We ran DFT-PBEsol on La2HgPbSi2 (Imm2, #44) ([100] axis strained uniaxially by +0.75%) and found that its near-Fermi-level density of states (DOS, window half-width ≈ 0.2 eV) is 0.376 states/eV per atom, its strain energy is 0.315 meV atom⁻¹ and its uniaxial stress (tension positive) is 0.565 GPa.
We ran PBE+D2 on a 2D form of zirconium(IV) molybdate (ZrMo2O8) (biaxial in-plane strain ε = +1%) and found that its calculated lowest direct bandgap is 3.382 eV.
When Ge3SiO8 (P2, #3) ((100) plane strained biaxially by -1.5%) is calculated with HSE06@PBE, the calculated band-gap energy is 4.8 eV.
We ran HSEsol on a 2D form of Ge2SSe (biaxial in-plane strain ε = +4%) and found that its ionization potential is 5.3 eV.
When Sr2BiTaO6 (Pmm2, #25) (external pressure of 8 GPa) is calculated with DFT-PBE, the calculated band-gap energy is 1.4 eV.
When Sc4Ir2InAl (Pmmm) is calculated with LAK, the near-Fermi-level density of states (DOS, window half-width ≈ 0.2 eV) is 0.462 states/eV per atom.
When a 2D form of boron antimonide (BSb) is calculated with GLLB-SC, the calculated band-gap energy is 0.5 eV.
When molybdenum sulfoselenide (MoSeS) (P-3m1, #164) ((0001) plane strained biaxially by +0.8%) is calculated with HSE06@PBE, the calculated band-gap energy is 0.9 eV. Experimentally, MoSeS (P3m1) has an optical gap of 1.78 eV (film, 1 layer, 0 K, photoluminescence of the neutral exciton).
We ran DFT (LDA) on Sr3ZrTi2O9 (P-3m1, #164) (remark: doubtful) and found that its hole conductivity effective mass (directional harmonic mean) is 1.145 m_0.
When lithium metagallate (LiGaO2) (P63/mmc, #194) is calculated with vdW-DF-C09, the cell volume per atom is 11 Å³/atom. Experiment gives LiGaO2 (Pna21) a volume of 10.75 Å³/atom (diffraction).
When MnFe6Ni (P4/mmm, #123) is calculated with DFT-PBEsol, the calculated band-gap energy is 0.0 eV.
We ran DFT-PBEsol on rock-salt rubidium bromide ([001] axis strained uniaxially by -1%) and found that its conduction-band effective mass is 0.37 m_0.